DFT (PBE) run on Ba2MnHgS4 in P4/mmm finished: ΔEf = -1.2 eV atom⁻¹
DFT-LDA run on CdSn5O6 in Cmm2 finished: volume = 16 Å³ per atom
GFN1-xTB (tight binding) run on SnGe in P63mc finished: volume = 28 Å³ per atom
DFT (PBE) run on Mg2SnSiN4 in I-4 finished: theoretical minimum direct band gap = 2.499 eV
DFT (PBE) run on PtCoSi4 in R-3m finished: ΔEf = -0.5 eV atom⁻¹
r2SCAN meta-GGA run on TaMo7 in C2/m finished: volume = 16 Å³ per atom
DFT (PBEsol) run on Hf2TiC3 in P-3m1 finished: density = 10.64 g/cc, average nearest-neighbour interatomic distance = 2.243 Å, unit cell dimension a = 3.194 Å, c-axis length = 7.787 Å, average distance from the Ti site to its 6 nearest neighbors = 2.207 Å
PBE+D3(BJ) run on Mo2S3Se in Imm2, biaxially strained by +3% in the (001) plane finished: longest center-to-vertex distance in the S coordination polyhedron = 2.426 Å, out-of-plane strain normal to (001) = -0.838 %
PET-MAD-S 1.6 (machine-learned potential) run on NaAgO in I4/mmm finished: volume = 17 Å³ per atom; vs experiment: volume = 17.43 Å³/atom (diffraction)
DFT-LDA run on BaSrRu2O6 in Imm2, biaxially strained by -1% in the (001) plane finished: longest center-to-vertex distance in the Ru coordination polyhedron = 1.965 Å, out-of-plane strain normal to (001) = 0.879 %
MACE-MPA-0 (machine-learned potential) run on SiGe in R3m, biaxially strained by -2% in the (11-20) plane finished: E(ε) − E(0) = 9.136 meV per atom, avg. in-plane stress (+ = tension) = -3.433 GPa
PBE+U run on CaNb2O6 in Fm-3m finished: theoretical energy gap = 1.5 eV
HSE06 hybrid DFT run on Ge4SSe2Te in Pm finished: theoretical minimum direct band gap = 1.145 eV
DFT (PBE) run on Sc6CdB2Sb in P4/mmm, +1.2% axial strain in the [001] direction finished: N(E) within ~0.2 eV of EF = 0.703 states/eV per atom
GW (G0W0 from PBE) run on AlBN2 in R3m finished: theoretical energy gap = 4.6 eV
PBE+rVV10L run on In2AuSb3 in Imm2 finished: volume = 34 Å³ per atom
DFT (PBEsol) run on Ce2CdSnO6 in R3 finished: ΔEf = -2.4 eV atom⁻¹
PBE+D3(BJ) run on rock-salt AgCl in Fm-3m finished: theoretical energy gap = 0.8 eV; vs experiment: band gap = 3.2 eV (298 K)
HSE06 hybrid DFT run on Al2PAs in R3m, at 1.5 GPa finished: theoretical minimum direct band gap = 3.018 eV
DFT (PBEsol) run on NbWCo4 in P-6m2 finished: N(E) within ~0.4 eV of EF = 1.487 states/eV per atom
r2SCAN meta-GGA run on Ti in Fm-3m finished: bulk modulus B0 = 113 GPa; vs experiment: Ti (hcp, P63/mmc): bulk modulus = 106 GPa
GFN1-xTB (tight binding) run on PbSi4C3Ge2 in I-4m2 finished: bulk modulus B0 = 123 GPa
LAK run on Rh finished: N(E) within ~0.2 eV of EF = 1.370 states/eV per atom, Fermi-surface average of vF = 5.875 10⁵ m/s
r2SCAN meta-GGA run on V4FeS8 in F-43m finished: magnetic moment = 0.8 μB per atom